crystal, space group, system, method, remark, result, measured
Zn2HgTe3, C2, -, PBEsol+D3(BJ), -, computed maximum bandgap in the neighbourhood of the Fermi energy 0.533 eV; computed HOMO-LUMO gap 0.533 eV, -
MoNbN2, Pmma, "N_i[0], 32-atom cell", OFR2, -, average DOS within approximately ±0.4 eV of the Fermi level 0.391 states/eV per atom, -
TiVO4, C2221, "(110) surface, 4.6 Å film", PBEsol, -, ionisation energy 5.51 eV, -
silver aluminum selenide (AgAlSe2), P-4m2, "Ag_Se[0], 32-atom cell", DD-RSH-CAM, -, computed maximum bandgap in the neighbourhood of the Fermi energy 0.937 eV; computed HOMO-LUMO gap 0.914 eV; total spin moment per cell 1 μ_B; largest atomic spin magnetic moment 0.120 μ_B, undoped AgAlSe2 (I-42d): band gap = 2.5 eV
Al4NiIr2Ru, P4mm, "V_Ir[0] (8-fold site), 32-atom cell, from the pure elements", PET-OMat-S (machine-learned potential), -, E_f 2.09 eV, -
Nb2Ta3TiC3, P3m1, "V_C[0] (site 1 of 3), 36-atom cell", r2SCAN, -, average nearest-neighbor outward relaxation at the defect site 0.025 Å; greatest distance moved by any host atom 0.029 Å, -
AgY4SeS2, P2/m, "Se_S[0] (site 1 of 2), 32-atom cell, from the pure elements", r2SCAN, -, E_f 0.54 eV, -
ZnAu2Mn, -, "film with its surfaces parallel to the (110) planes, about 9 Å thick, with Ag for the outermost Au", AM05, -, total magnetic moment per atom 1.03 Bohr magnetons per atom, -
Ba2CaWO6, C2/m, "(010) surface, 11.8 Å film", r2SCAN, -, surface energy σ 1.08 J/m^2, -
Sn3PbO8, Pm, -, r2SCAN, -, ρ 7.900 g/cm^3; mean nearest-neighbor separation 2.116 Å; lattice parameter a 5.443 Å; b-axis length 3.376 Å; c lattice constant 7.909 Å; conventional unit cell angle β 90.02 °, -
GaTi4SiC2, P-6m2, "Ti_Ga[0], 32-atom cell", revTPSS, -, average DOS within approximately ±0.4 eV of the Fermi level 0.488 states/eV per atom, -
InCs2Cl5, P4/mmm, "Se_Cl (6-fold site), 1 in 20", PBEsol+D3(BJ), -, total spin moment per cell 1 μ_B; largest atomic spin magnetic moment 0.788 μ_B, -
V2CrPd, Ama2, -, PBEsol, -, ρ 8.265 g/cm^3; mean nearest-neighbor separation 2.414 Å; lattice parameter a 4.722 Å; b-axis length 6.638 Å; c lattice constant 6.674 Å; average distance between Cr and its 14 nearest neighbours 2.735 Å, -
Al5P2Sb3, I-4m2, "neutral Cu interstitial, 50-atom cell, from the pure elements", PBEsol+D3(BJ), doubtful: it includes the strain energy of another functional's geometry, E_f 1.56 eV, -
Au2Ag, Pnma, "neutral Au vacancy (site 2 of 2), 24-atom cell", r2SCAN, -, average nearest-neighbor outward relaxation at the defect site -0.044 Å; greatest distance moved by any host atom 0.113 Å, -
Ga7Cu5Sc, Cm, "Zn_Ga (next to 4 Cu, 9 Ga and 1 Sc), 1 in 14", LDA, -, average DOS within approximately ±0.4 eV of the Fermi level 0.264 states/eV per atom, -
Rh5Sc2B2Ge, P4/mbm, -, LDA, -, average DOS within approximately ±0.4 eV of the Fermi level 0.276 states/eV per atom, -
ZrPt3TeSe7, P3m1, "S_Se (site 7 of 7), 1 in 21", r²SCAN+D3(BJ), -, lattice parameter a 3.766 Å; c lattice constant 22.16 Å; mean dopant–neighbour distance over the 3 closest atoms 2.432 Å; relative change in mean atomic volume -0.537 %, -
GaRhO4, I4_1md, "(110) surface, 11.2 Å film", PBEsol, -, surface energy σ 1.38 J/m^2, -
Li2AcBS4, I-42m, "(100) surface, 6.3 Å film", r2SCAN, -, E_vac − E_CBM 3.82 eV, -
Al2GaPdLa, Imm2, "(100) surface, 8.6 Å film", PBEsol, -, surface energy σ 1.34 J/m^2, -
Cu7Co5, Cmmm, -, MACE-MPA-0 (machine-learned potential), -, formation energy per atom 0.13 eV atom⁻¹, -
Cd5Zn2S6Se, R3m, "neutral Zn vacancy (next to 1 S and 3 Se), 42-atom cell, from the pure elements", r2SCAN, -, E_f 4.14 eV, -
MnSc2TeO8, Cmmm, "Se_Te, 1 in 4", HSE06, -, computed maximum bandgap in the neighbourhood of the Fermi energy 2.187 eV; computed HOMO-LUMO gap 2.187 eV; total spin moment per cell 12 μ_B; largest atomic spin magnetic moment 2.785 μ_B, -